## germanium diiodide (GeI$_{2}$), freestanding sheet
DFT-PBE results
electron affinity χ: 3.8 eV

## orthorhombic Li$_{4}$AlTaO$_{6}$ (Amm2, orthorhombic), -1.5% biaxial strain in the (100) plane
PET-MAD-S 1.6 (machine-learned potential) results
total energy per atom referenced to zero strain: 2.126 meV per atom
average in-plane normal stress (+ tensile, − compressive): -2.224 GPa

## boron nitride (BN), freestanding sheet
PW91 results
E$_{vac}$ − E$_{VBM}$: 5.9 eV

## Zn2SnSiO6 (R3), +1% biaxial strain in the (11-20) plane
rigid-ion Morse (force field) results
volume: 10 Å3/atom

## tetragonal ordered Cd$_{0.5}$Zn$_{0.5}$S (P$\bar{4}$m2, tetragonal), -1.5% uniaxial strain along [100]
GW (G0W0@PBE) results
calculated E$_{g}$: 2.2 eV

## hexagonal Ta$_{2}$NbN$_{3}$ (P$\bar{6}$, hexagonal)
DFT-PBEsol results
density of states within about 0.2 eV of the Fermi energy: 0.105 states/eV per atom

## zinc-blende gallium nitride (F$\bar{4}$3m, cubic), +1% biaxial strain in the (110) plane
r2SCAN+D4 results
electron effective mass m*: 0.17 m0
expt.: unstrained GaN (zincblende, F-43m): electron mass 0.15 m_e (band edge)

## trigonal BAlN$_{2}$ (P3m1, trigonal)
DFT-r2SCAN results
remark: doubtful: it includes the strain energy of another functional's geometry
formation energy from the elements: -1.1 eV/atom

## MnFeB2 (Pmc21)
RPBE results
net magnetic moment μ: 0.8 μ_B/atom
expt.: MnFeB2 (alloy, Pnma): saturation moment per atom 0.6816 μB (magnetometry)

## tetragonal Fe$_{6}$AlPN$_{2}$ (I$\bar{4}$2m, tetragonal)
DFT-PBE results
volume: 10 Å3/atom

## hexagonal ordered Ta$_{0.5}$Nb$_{0.5}$C (P$\bar{6}$m2, hexagonal), +0.8% biaxial strain in the (0001) plane
DFT (LDA) results
remark: without LO-TO splitting
highest Γ-point phonon frequency: 708 cm-1

## orthorhombic ordered Zr$_{0.5}$Ti$_{0.5}$Ge (Amm2, orthorhombic), +0.75% uniaxial strain along [100]
PET-OMat-S (machine-learned potential) results
total energy per atom referenced to zero strain: 0.425 meV per atom
uniaxial stress (+ tensile, − compressive): 0.980 GPa

## cubic Li$_{2}$AuGa (F$\bar{4}$3m, cubic)
DFT-PBE results
volume: 15 Å3/atom
expt.: volume 14.81 Å³/atom (diffraction)

## CuPd2AuSn2 (P-3m1), at 10 GPa
PET-OMat-S (machine-learned potential) results
volume: 16 Å3/atom

## orthorhombic ordered Nb$_{0.5}$Ta$_{0.5}$Si (Cmmm, orthorhombic)
DFT-PBE results
remark: doubtful
density of states within about 0.2 eV of the Fermi energy: 0.453 states/eV per atom

## rhombohedral Ag$_{2}$Ni$_{3}$SbO$_{8}$ (R$\bar{3}$m, rhombohedral)
CHGNet 0.3.0 (machine-learned potential) results
remark: without LO-TO splitting
highest Γ-point phonon frequency: 502 cm-1